Calculated properties

formula, space group, case, functional, remark, result, measured
rhombohedral CuAlHfTiO6, R3, -, GGA-PBE, -, formation energy per atom -2.65 eV/atom, -
rhombohedral Ni3Ag3In2, R3m, at 20 GPa, GGA-PBEsol, -, electronic DOS in a window of about ±0.2 eV centered on the Fermi energy 0.479 states/eV per atom, -
Sn2Al, I4/mmm, "-4.5% uniaxial strain along [110], other dimensions held", GGA-PBE, doubtful, elastic strain energy 9.043 meV per atom, -
Ag3Ga3S2Se4, -, sheet, MACE-MPA-0 (machine-learned potential), -, formation energy per atom -0.33 eV/atom, -
rhombohedral CrFeCo4Ge2, R-3m, +2% biaxial strain in the (0001) plane, GGA-PBEsol, -, V/N 11.7 A^3/atom, -
wurtzite SiGe, P63mc, +2% uniaxial strain along [1-100], Tersoff (force field), -, elastic strain energy 3.828 meV per atom; longitudinal stress in uniaxial tension (+) or compression (−) 2.900 GPa, -
orthorhombic Zn4SSe2Te, Pmm2, -, MACE-MPA-0 (machine-learned potential), without LO-TO splitting, highest Γ-point phonon frequency 272 cm^-1, -
trigonal ordered PbSe0.25Te0.75, P3m1, -, GGA-PBE, -, electron effective mass 0.28 m_0, -
rhombohedral ordered In0.5Ga0.5N, R-3m, at 8 GPa, optB88-vdW, -, min. optical phonon freq. at Γ (imag. as negative) 135.1 cm^-1, -
Cs2LaLuS4, C2/m, -, GGA-PBE, -, calculated E_gap 2.27 eV, -
cubic WRe, Pm-3m, -, GGA-PBEsol, -, crystal density 20.27 g/cm3; nearest-neighbor distance averaged over all atoms 2.700 Å; lattice parameter a 3.118 Å; average distance from the Re site to its 8 nearest neighbors 2.700 Å, -
L10 FePt, P4/mmm, -, LAK, -, electronic DOS in a window of about ±0.2 eV centered on the Fermi energy 0.619 states/eV per atom; average electron speed at the Fermi level 5.156 10⁵ m/s; spin polarisation in the vicinity of the Fermi level -62.95 %; largest on-site spin moment 3.377 Bohr magnetons, "ordered moment 2.8 μB (for Fe, by neutron diffraction, on a bulk sample)"
CuInHfTiO6, R3, -, GGA-PBE, -, V/N 12.1 A^3/atom, -
tetragonal SrNi2AuGa, P4/nmm, -, GGA-PBE, -, largest on-site spin moment 0.000 Bohr magnetons, -
trigonal CrCdSTe, P3m1, -, revPBE, -, electronic DOS in a window of about ±0.2 eV centered on the Fermi energy 0.538 states/eV per atom; average electron speed at the Fermi level 3.474 10⁵ m/s; spin polarisation in the vicinity of the Fermi level 2.77 %; largest on-site spin moment 3.142 Bohr magnetons, -
spinel CdAl2O4, -, -0.8% uniaxial strain along [001], GGA-PBEsol, -, min. optical phonon freq. at Γ (imag. as negative) 135.5 cm^-1; mean high-frequency relative permittivity 3.747; mean long-wavelength refractive index 1.936; signed birefringence (nε − nω) -0.005, -
monoclinic ordered W0.5Mo0.5Se2, C2/m, -, optB88-vdW, doubtful, electron effective mass 0.52 m_0, -
rhombohedral GaB4N3P2, R3m, +2% biaxial strain in the (0001) plane, GGA-PBEsol, -, out-of-plane strain normal to (0001) -0.524 %, -
4H-SiC, P63mc, -0.5% biaxial strain in the (0001) plane, GGA-PBEsol, -, total (electronic + ionic) dielectric constant 10.6, "unstrained SiC (4H, P63mc): static permittivity 9.7 (300 K)"
cubic Sb, Im-3m, -, GGA-PBEsol, -, electronic DOS in a window of about ±0.2 eV centered on the Fermi energy 0.599 states/eV per atom; average electron speed at the Fermi level 14.60 10⁵ m/s, -
rhombohedral Ge2Sb4Se3Te5, R3m, -, rev-vdW-DF2, -, V/N 29.1 A^3/atom, -
Co2InGe6, P4/mbm, -, GGA-PBE, -, V/N 17.0 A^3/atom, -
rhombohedral Mg2SnSiO6, R3, -3% uniaxial strain along [0001], rigid-ion Morse (force field), -, elastic strain energy 6.744 meV per atom; longitudinal stress in uniaxial tension (+) or compression (−) -7.009 GPa, -
monoclinic Zn2InAl3O8, Cm, -, PBEsol+D3(BJ), doubtful, directionally averaged hole effective mass (harmonic mean) 2.177 m_0, -